Calculated properties

crystal	space group	case	experiment	method	remark	result
marshite (CuI)	-	at 2 GPa	CuI (F-43m) at ambient pressure: band gap = 2.95 eV (298 K)	GW (G0W0 from PBE)	-	computed minimum direct energy gap 1.833 eV
LaYO3	P3m1, No. 156	uniaxially strained by -0.75% along [0001]	-	GW (G0W0 from PBE)	-	computed minimum direct energy gap 6.085 eV
InAl3S6	Cm, No. 8	-	-	PBEsol	-	computed minimum direct energy gap 1.413 eV
Cs2Au2Br3Cl3	Fmm2, No. 42	under biaxial strain of -3.6% in the (100) plane	-	PBEsol	-	computed minimum direct energy gap 0.308 eV
LaBiFe2O6	R3, No. 146	(0001)-layered antiferromagnetic order	LaBiFe2O6 (orthorhombic perovskite, Pnma): band gap = 2.17 eV (ceramic, UV-Vis-NIR diffuse reflectance)	HSE03	-	computed minimum direct energy gap 2.915 eV; largest atomic spin magnetic moment 4.111 μ_B
Mg3CdS4	Pm-3m, No. 221	-	-	LAK	-	computed minimum direct energy gap 2.263 eV
wurtzite CdSe	P63mc	-	band gap = 1.7 eV (hexagonal)	PBEsol	-	computed minimum direct energy gap 0.502 eV
MgS2	R-3m, No. 166	-	-	HSE06@PBE	-	computed minimum direct energy gap 2.183 eV
2H-CuAlO2	-	-	-	LDA	-	computed minimum direct energy gap 2.502 eV
rock-salt NaCl	-	-	band gap = 8.5 eV (NaCl structure, approximate value)	GW (G0W0 from PBE)	-	computed minimum direct energy gap 8.210 eV
YScInN3	P3m1, No. 156	under biaxial strain of +0.8% in the (10-10) plane	-	r2SCAN	-	computed minimum direct energy gap 2.399 eV
ScAlN2	P4/mmm, No. 123	at 3 GPa	-	PBE0	-	computed minimum direct energy gap 2.539 eV
chalcopyrite CuGaTe2	I-42d	+0.75% uniaxial strain along [001]	CuGaTe2 (I-42d): band gap = 1.24 eV (300 K, p-type)	PBE+D3	doubtful: the gap is so narrow that the bands may be crossed or inverted	computed minimum direct energy gap 0.121 eV
Sr4SSe3	R-3m, No. 166	+1% axial strain along [11-20] at fixed cross-section	-	PBE	-	computed minimum direct energy gap 2.798 eV
Al5BN6	R3, No. 146	-	-	revPBE+D3(BJ)	-	computed minimum direct energy gap 4.406 eV
KLaSiS4	P21/m	-	-	r2SCAN	-	computed minimum direct energy gap 3.144 eV